Computed values

BiGaO2S (P4mm), As substituting for S, 1 in 6 | HSE | calculated largest eigenvalue gap in the neighborhood of the Fermi level 0.804 eV | calculated electronic gap between occupied and empty levels 0.645 eV | total magnetization of the cell 1 Bohr magnetons | highest spin moment of any atom 0.333 Bohr magnetons
Pb6S2Se3Te (Pm, monoclinic), Ag substituting for Pb (AgPb) (site 5 of 6), 1 of 12 replaced | BLYP | calculated largest eigenvalue gap in the neighborhood of the Fermi level 0.553 eV | calculated electronic gap between occupied and empty levels 0.000 eV
polonium tetraiodide (PoI4) (P-1, triclinic), Se substituting for I (SeI) (2-fold site), 1 of 24 replaced | DD-r2SCANH (remark: doubtful) | calculated largest eigenvalue gap in the neighborhood of the Fermi level 1.580 eV
Ag2AlAsS4 (P1, triclinic) | evGW0@PBEsol | calculated largest eigenvalue gap in the neighborhood of the Fermi level 1.856 eV | calculated electronic gap between occupied and empty levels 1.856 eV
Al2SnTe (I-42d, tetragonal), Ge substituting for Sn (GeSn), 1 of 8 replaced | HSE | calculated largest eigenvalue gap in the neighborhood of the Fermi level 1.584 eV | calculated electronic gap between occupied and empty levels 1.584 eV
KLuW2O8 (C2/c) | WC | calculated largest eigenvalue gap in the neighborhood of the Fermi level 3.539 eV | calculated electronic gap between occupied and empty levels 3.539 eV
SnWO5 (C2, monoclinic) | HSE | calculated largest eigenvalue gap in the neighborhood of the Fermi level 3.810 eV | calculated electronic gap between occupied and empty levels 3.810 eV
InGaSSe (R3m, rhombohedral) | HSE06+D3(BJ) | calculated largest eigenvalue gap in the neighborhood of the Fermi level 1.462 eV | calculated electronic gap between occupied and empty levels 1.462 eV
SnGe3SeTe3 (Pm), neutral Se-on-Te antisite (site 1 of 3), 32-atom cell | HSE12 | calculated largest eigenvalue gap in the neighborhood of the Fermi level 0.695 eV | calculated electronic gap between occupied and empty levels 0.695 eV
La3Au3Sb4 (I-43d, cubic), Bi substituting for Sb (BiSb), 1 of 16 replaced | r²SCAN | calculated largest eigenvalue gap in the neighborhood of the Fermi level 0.751 eV | calculated electronic gap between occupied and empty levels 0.751 eV [lab value: undoped La3Au3Sb4 (I-43d): band gap = 0.15 eV (polycrystal, optical reflectivity)]
HgZnSeTe (R3m, rhombohedral), neutral Zn-on-Hg antisite defect (ZnHg) (next to 3 Se and 1 Te), cell size N_atoms = 32 | N12-SX | calculated largest eigenvalue gap in the neighborhood of the Fermi level 0.649 eV | calculated electronic gap between occupied and empty levels 0.649 eV
NaRaIrH6 (F-43m, cubic), neutral Ir-on-Na antisite defect (IrNa), cell size N_atoms = 36 | r2SCAN0 (remark: doubtful) | calculated largest eigenvalue gap in the neighborhood of the Fermi level 2.810 eV
Pb3SSeTe (P3m1, trigonal), neutral vacant Te site (VTe) (site 2 of 2), cell size N_atoms = 36 | r²SCAN | calculated largest eigenvalue gap in the neighborhood of the Fermi level 0.586 eV | calculated electronic gap between occupied and empty levels 0.586 eV
NiBiF5 (C2/c, monoclinic), Al substituting for Ni (AlNi), 1 of 4 replaced | BEEF-vdW (remark: not the ground state) | calculated largest eigenvalue gap in the neighborhood of the Fermi level 1.131 eV | calculated electronic gap between occupied and empty levels 0.020 eV
MgHg2ZnS4 (P3m1, trigonal), Cd substituting for Hg (CdHg) (site 2 of 2), 12.5% Cd substitution | HSE | calculated largest eigenvalue gap in the neighborhood of the Fermi level 1.495 eV | calculated electronic gap between occupied and empty levels 1.495 eV
Hg2Mo2O7 (P-1, triclinic), K substituting for Hg (KHg) (site 2 of 2), 1 of 8 replaced | r²SCAN | calculated largest eigenvalue gap in the neighborhood of the Fermi level 1.165 eV | calculated electronic gap between occupied and empty levels 0.504 eV
W2SeTe3 (Cm, monoclinic) | r2SCAN+rVV10 | calculated largest eigenvalue gap in the neighborhood of the Fermi level 0.954 eV | calculated electronic gap between occupied and empty levels 0.954 eV
LiAgAl2Se4 (I-4, tetragonal) | HSE | calculated largest eigenvalue gap in the neighborhood of the Fermi level 3.149 eV | calculated electronic gap between occupied and empty levels 3.149 eV
InGa3Al4P8 (R3m, rhombohedral) | r²SCAN | calculated largest eigenvalue gap in the neighborhood of the Fermi level 1.501 eV | calculated electronic gap between occupied and empty levels 1.501 eV
ZnAl2SeTe3 (P1, triclinic), neutral vacant Zn site (VZn), cell size N_atoms = 35 | GGA-PBEsol | calculated largest eigenvalue gap in the neighborhood of the Fermi level 1.502 eV | calculated electronic gap between occupied and empty levels 0.000 eV
Mg2HgZnS4 (I-42m, tetragonal), Au substituting for Zn (AuZn), 1 of 5 replaced | HSEsol | calculated largest eigenvalue gap in the neighborhood of the Fermi level 1.465 eV | total magnetization of the cell 1 Bohr magnetons | highest spin moment of any atom 0.291 Bohr magnetons
CsNaTlBi (R3m, rhombohedral) | HSE | calculated largest eigenvalue gap in the neighborhood of the Fermi level 0.839 eV | calculated electronic gap between occupied and empty levels 0.839 eV
SnCl2 (C2/m), neutral Sn interstitial, 27-atom cell | SOGGA | calculated largest eigenvalue gap in the neighborhood of the Fermi level 1.245 eV | calculated electronic gap between occupied and empty levels 1.245 eV [lab value: undoped SnCl2 (Pnma): band gap = 3.9 eV]
lithium fluorosulfonate (LiSO3F) (C2/m, monoclinic) | HSE | calculated largest eigenvalue gap in the neighborhood of the Fermi level 8.157 eV | calculated electronic gap between occupied and empty levels 8.157 eV
Cu3Ga3SiSe8 (P-4, tetragonal) | GGA-PBEsol | calculated largest eigenvalue gap in the neighborhood of the Fermi level 0.787 eV | calculated electronic gap between occupied and empty levels 0.787 eV
2H-tin disulfide (P-3m1, trigonal), Ag substituting for Sn (AgSn), 1 of 9 replaced | HSE | calculated largest eigenvalue gap in the neighborhood of the Fermi level 0.814 eV | calculated electronic gap between occupied and empty levels 0.000 eV | total magnetization of the cell 1 Bohr magnetons | highest spin moment of any atom 0.191 Bohr magnetons [lab value: undoped SnS2 (berndtite, P-3m1): band gap = 2.1 eV]
Sr2ScBiO6 (P21/c), Y substituting for Sr, 1 in 8 | HSE | calculated largest eigenvalue gap in the neighborhood of the Fermi level 2.603 eV | calculated electronic gap between occupied and empty levels 0.000 eV
LaPbSbO6 (P312, trigonal) | HSE | calculated largest eigenvalue gap in the neighborhood of the Fermi level 3.713 eV | calculated electronic gap between occupied and empty levels 3.713 eV
Ga4Al2PSb5 (P3m1, trigonal), Mg substituting for Ga (MgGa) (site 4 of 4), 1 of 12 replaced | HSE | calculated largest eigenvalue gap in the neighborhood of the Fermi level 0.444 eV | calculated electronic gap between occupied and empty levels 0.000 eV
calcium tungstate (CaWO4) (P2/c, monoclinic), Mg substituting for Ca (MgCa), 1 of 4 replaced | HSE | calculated largest eigenvalue gap in the neighborhood of the Fermi level 5.016 eV | calculated electronic gap between occupied and empty levels 5.016 eV
monoclinic InVO4 (C2/m), Te substituting for In (site 1 of 2), 12.5% Te | HISS (remark: doubtful: the cell isn't fully relaxed) | calculated largest eigenvalue gap in the neighborhood of the Fermi level 2.376 eV | calculated electronic gap between occupied and empty levels 1.906 eV | total magnetization of the cell 1 Bohr magnetons | highest spin moment of any atom 0.169 Bohr magnetons
gallium(II) sulfide (GaS) (R-3m, rhombohedral), Be substituting for S (BeS), 1 of 14 replaced | GW (G0W0@r2SCAN) | calculated largest eigenvalue gap in the neighborhood of the Fermi level 2.114 eV | calculated electronic gap between occupied and empty levels 2.114 eV [lab value: GaS (3-layer polytype, R-3m): band gap = 2.55 eV (film, room-temperature photoluminescence)]